First-principles data

When RbErTe₂ [R3̄m] is calculated with r²SCAN, the density of states within about 0.2 eV of the Fermi energy is 1.263 states/eV per atom, the mean Fermi speed is 0.751 10⁵ m/s, the spin polarisation in the vicinity of the Fermi level is -83.90 % and the maximum local spin moment is 2.686 μ_B.

We ran LDA on TiRuAl₂ [Fm3̄m] and found that its density of states within about 0.2 eV of the Fermi energy is 1.317 states/eV per atom, its mean Fermi speed is 2.165 10⁵ m/s and its maximum local spin moment is 0.000 μ_B.

When Ti₂GeSSe₅ [P3m1] is calculated with rVV10, the density of states within about 0.2 eV of the Fermi energy is 0.246 states/eV per atom, the Hill shear modulus is 20.36 GPa, the E_Hill is 52.14 GPa, the C11 is 107.6 GPa, the C12 is 33.65 GPa and the C13 is 18.95 GPa.

We ran r2SCAN+SOC on ordered Hf₀.₅Zr₀.₅MoSi [Cm] (on the lattice of HfZrTa2Si2) and found that its density of states within about 0.2 eV of the Fermi energy is 0.582 states/eV per atom.

We ran HSE06 on TaAuNi₂ [I4/mmm] (on the lattice of TaRhNi2) and found that its density of states within about 0.2 eV of the Fermi energy is 0.398 states/eV per atom, its spin polarisation in the vicinity of the Fermi level is 56.47 % and its maximum local spin moment is 0.130 μ_B.

When CaZnO2 [P4/mmm] is calculated with OFR2, the density of states within about 0.2 eV of the Fermi energy is 0.074 states/eV per atom.

When gallium suboxide (Ga₂O) [P6₃mc] is calculated with r2SCAN+rVV10, the density of states within about 0.2 eV of the Fermi energy is 0.121 states/eV per atom.

We ran PBEsol on AlSb [P63/mmc] (-1% biaxial strain in the (0001) plane) and found that its density of states within about 0.2 eV of the Fermi energy is 0.383 states/eV per atom, its mean Fermi speed is 7.662 10⁵ m/s and its avg. in-plane stress (+ = tension) is -0.448 GPa.

We ran r²SCAN on D022 tantalum trialuminide [I4/mmm] (+2% biaxial strain in the (001) plane, other dimensions held) and found that its density of states within about 0.2 eV of the Fermi energy is 0.156 states/eV per atom, its mean Fermi speed is 3.201 10⁵ m/s, its ΔE vs. the undeformed cell is 13.79 meV atom⁻¹ and its avg. in-plane stress (+ = tension) is 6.728 GPa.

We ran MS-B86bl on ZnZr6Sn [P-6m2] and found that its density of states within about 0.2 eV of the Fermi energy is 0.838 states/eV per atom.

When TaNi₅ [P6̄2m] (on the lattice of VNi5) is calculated with PBEsol, the density of states within about 0.2 eV of the Fermi energy is 0.745 states/eV per atom.

When LuCo₂Ge₂ [I4/mmm] is calculated with PBEsol, the density of states within about 0.2 eV of the Fermi energy is 0.596 states/eV per atom.

When CaMgZn₂Al₂ [P3̄m1] (on the lattice of BaMgZn2Al2) is calculated with WC, the density of states within about 0.2 eV of the Fermi energy is 0.418 states/eV per atom.

When TaAuAl [P6̄2m] is calculated with r²SCAN, the density of states within about 0.2 eV of the Fermi energy is 0.594 states/eV per atom.

We ran OFR2 on ZrNiSi₂ [P4/nmm] and found that its density of states within about 0.2 eV of the Fermi energy is 0.624 states/eV per atom.

When Heusler TiCu₂In is calculated with PBEsol+SOC, the density of states within about 0.2 eV of the Fermi energy is 0.484 states/eV per atom and the mean Fermi speed is 4.388 10⁵ m/s.

We ran BLYP on CuMnAs [P4/nmm] (-1% biaxial strain in the (001) plane) (remark: not the ground state) and found that its density of states within about 0.2 eV of the Fermi energy is 0.649 states/eV per atom, its spin polarisation in the vicinity of the Fermi level is -12.71 % and its maximum local spin moment is 2.592 μ_B. Experiment gives CuMnAs (tetragonal Cu2Sb type, P4/nmm) an ordered moment of 3.6 μB (film, for Mn, 300 K, neutron diffraction).

When Y₃ScO [Pm3̄m] is calculated with r²SCAN, the density of states within about 0.2 eV of the Fermi energy is 1.239 states/eV per atom, the Hill shear modulus is 21.77 GPa, the E_Hill is 58.96 GPa, the C11 is 74.53 GPa, the C12 is 64.00 GPa and the C44 is 50.09 GPa.

We ran LDA on Au3Zn2 [I4/mmm] and found that its density of states within about 0.2 eV of the Fermi energy is 0.256 states/eV per atom.

We ran HSE06 on Ti₂HfNbRu₄ [P4/mmm] and found that its density of states within about 0.2 eV of the Fermi energy is 0.280 states/eV per atom.

We ran PBEsol on B19 TiPd [Pmma] (+1.12% shear strain between [001] and [100]) and found that its density of states within about 0.2 eV of the Fermi energy is 1.177 states/eV per atom, its mean Fermi speed is 2.965 10⁵ m/s, its ΔE vs. the undeformed cell is 0.190 meV atom⁻¹ and its shear component of the stress tensor is 0.405 GPa.

When FeGaSn [F-43m] is calculated with PBEsol (remark: not the ground state; doubtful), the density of states within about 0.2 eV of the Fermi energy is 0.933 states/eV per atom, the mean Fermi speed is 4.001 10⁵ m/s, the Hill shear modulus is 42.73 GPa, the E_Hill is 114.6 GPa, the C11 is 176.3 GPa and the C12 is 91.48 GPa.

When Hf₂RuNi [P4/mmm] (on the lattice of Hf2RuRh) is calculated with PBEsol, the density of states within about 0.2 eV of the Fermi energy is 0.720 states/eV per atom, the mean Fermi speed is 3.896 10⁵ m/s, the direction-averaged Drude plasma frequency is 4.840 eV, the basal-plane Drude plasma energy ħω_p is 4.437 eV, the Drude ħω_p (c-axis component) is 5.559 eV and the direction-averaged ρλ is 10.09 10⁻¹⁶ Ω m².

When YWO₄ [Cmmm] (-1% biaxial strain in the (001) plane) is calculated with r²SCAN, the density of states within about 0.2 eV of the Fermi energy is 0.399 states/eV per atom, the ΔE vs. the undeformed cell is 2.277 meV atom⁻¹ and the avg. in-plane stress (+ = tension) is -2.895 GPa.

We ran HSE06 on AlHfZn [I4mm] (on the lattice of MgHfZn) and found that its density of states within about 0.2 eV of the Fermi energy is 0.517 states/eV per atom and its mean Fermi speed is 5.446 10⁵ m/s.

We ran LAK on Ta₃Ru [Pm3̄n] (on the lattice of Mo3Ru) and found that its density of states within about 0.2 eV of the Fermi energy is 0.549 states/eV per atom.

When Sn₃TaC [Pm3̄m] is calculated with HISS, the density of states within about 0.2 eV of the Fermi energy is 0.487 states/eV per atom, the Hill shear modulus is 21.06 GPa, the E_Hill is 59.35 GPa, the C11 is 150.7 GPa, the C12 is 88.06 GPa and the C44 is 16.06 GPa.

We ran rSCAN on LaAuZn₂Ge [Imm2] and found that its density of states within about 0.2 eV of the Fermi energy is 0.331 states/eV per atom.

When L21 YPd₂Sn is calculated with BEEF-vdW, the density of states within about 0.2 eV of the Fermi energy is 0.529 states/eV per atom and the mean Fermi speed is 5.069 10⁵ m/s.

When ScPtNiGa [P6̄m2] is calculated with LDA, the density of states within about 0.2 eV of the Fermi energy is 0.645 states/eV per atom.

We ran LAK on MnCo [P6̄m2] and found that its density of states within about 0.2 eV of the Fermi energy is 1.383 states/eV per atom and its mean Fermi speed is 3.001 10⁵ m/s.

We ran PBEsol on B₃N₂As [P3m1] (at 2 GPa) and found that its density of states within about 0.2 eV of the Fermi energy is 0.105 states/eV per atom, its direction-averaged Drude plasma frequency is 4.652 eV, its basal-plane Drude plasma energy ħω_p is 5.022 eV, its Drude ħω_p (c-axis component) is 3.807 eV, its direction-averaged ρλ is 18.70 10⁻¹⁶ Ω m² and its ρ_0λ within the basal plane is 16.63 10⁻¹⁶ Ω m².